Compound, Symmetry, Theory, Mean atomic volume [Å³/atom], expt.
triclinic Ag3Pb2Mg2F11, P-1, r2SCAN meta-GGA, 13, -
orthorhombic Cs2HfSe2S, C2221, r²SCAN+rVV10, 35, -
tetragonal Tl4SrSe3, I4/mcm, r²SCAN+rVV10, 29, -
tetragonal CrSBr, P42/mmc, r2SCAN meta-GGA, 22, -
tetragonal RbAgPb3, I4mm, r2SCAN meta-GGA, 33, -
trigonal Hg2IF3, P3m1, r²SCAN+D4, 20, -
tetragonal BiAlO3, P4mm, DFT (PBEsol), 12, -
Tl2SeO3, Cc, optB86b-vdW, 20, -
hexagonal Pd2PbSb, P-6m2, r2SCAN meta-GGA, 21, -
monoclinic Na5BiO5, C2/m, r2SCAN meta-GGA, 14, -
monoclinic Ga3Al2SbAs4, Cm, r²SCAN+rVV10, 24, -
trigonal LaScCd2In2, P3m1, DFT (PBEsol), 24, -
tetragonal DyMgPb, I4/mmm, r2SCAN meta-GGA, 26, -
TcAl3B8, Fmmm, r2SCAN meta-GGA, 8, -
orthorhombic LuRuSi, Pnma, r2SCAN meta-GGA, 17, -
rock-salt SnP, Fm-3m, r2SCAN meta-GGA, 21, -
Na3In(PO4)2, P21/c, r2SCAN meta-GGA, 12, "volume 11.91 Å³/atom (293 K, diffraction)"
tetragonal NaLi3S2, P4/nmm, r²SCAN+rVV10, 16, -
NaMgF3, Pm-3m, r2SCAN meta-GGA, 12, NaMgF3 (Pnma): volume 11.29 Å³/atom (diffraction)
monoclinic Zn2Al3Sb3Te2, C2, r²SCAN+rVV10, 29, -
triclinic Na5LiB2P4, P-1, r²SCAN+rVV10, 21, -
tetragonal K2PdH5, P4/mmm, r²SCAN+rVV10, 15, -
hexagonal MoP, -, r2SCAN meta-GGA, 14, volume 14.35 Å³/atom (diffraction)
Ba4N2HCl, P-3m1, r²SCAN+rVV10, 24, -
hexagonal Mg2Ti3CoBi3, P63/mcm, r²SCAN+rVV10, 20, -
rhombohedral Ba7CaTi8O24, R3m, r²SCAN+rVV10, 13, -
rhombohedral MnPSe3, R-3, r²SCAN+rVV10, 23, -
triclinic NaCaTi2VSiO10, P1, r²SCANh, 12, -
PdHg2, Fm-3m, DFT (PBEsol), 21, -
monoclinic MoO2F2, Cc, r2SCAN meta-GGA, 15, -
cubic Sr2Si, Fm-3m, HSE06 hybrid DFT, 37, Sr2Si (Pnma): volume 33.35 Å³/atom (diffraction)
tetragonal Na2LiGa3Te6, I-42d, r²SCAN+rVV10, 32, -